First-principles data

[PBE+D3] braunite (Mn₇SiO₁₂) (remark: D3 may have made this false): energy of formation = -1.86 eV/atom; vs experiment: formation enthalpy = -4260 kJ/mol (braunite, 298.15 K)
[HSE06, corrected for spin-orbit coupling] triclinic NbI₅ [P-1]: energy of formation = -0.51 eV/atom; vs experiment: NbI5 (phase not stated): formation enthalpy = -268.6 kJ/mol, or -0.464 eV/atom (298 K)
[GGA-PBEsol] Ni3Sn-type LaAl3 [P63/mmc]: energy of formation = -0.44 eV/atom; vs experiment: formation enthalpy = -0.456 eV/atom (powder, direct calorimetry)
[PBE0] tetragonal BaWO₄: energy of formation = -2.70 eV/atom; vs experiment: formation enthalpy = -407.7 kcal/mol (298 K)
[r2SCAN0] orthorhombic SrMgSnSe₄ [Fdd2]: energy of formation = -1.36 eV/atom
[PET-OMat (a learned potential that was trained on PBE), at its own relaxed structure and not DFT's] C15 LaIr₂: energy of formation = -0.73 eV/atom
[LAK] Y3Ga5O12 [Ia-3d]: energy of formation = -2.85 eV/atom
[revTPSS] orthorhombic Ba₂YInSe₅ [Cmc2₁]: energy of formation = -1.75 eV/atom
[GGA-PBE] X2-Y₂SiO₅: energy of formation = -3.37 eV/atom; vs experiment: formation enthalpy = -2868 kJ/mol (high-temperature drop solution calorimetry)
[BEEF-vdW] melilite-type Sr₂CdGe₂OS₆: energy of formation = -1.28 eV/atom
[revPBE+D3] Rb4Ge(P2S6)2 [C2/c]: energy of formation = -0.72 eV/atom
[HSE] tetragonal CaWO₄ [I4₁/a]: energy of formation = -2.67 eV/atom; vs experiment: formation enthalpy = -1641 kJ/mol (tetragonal)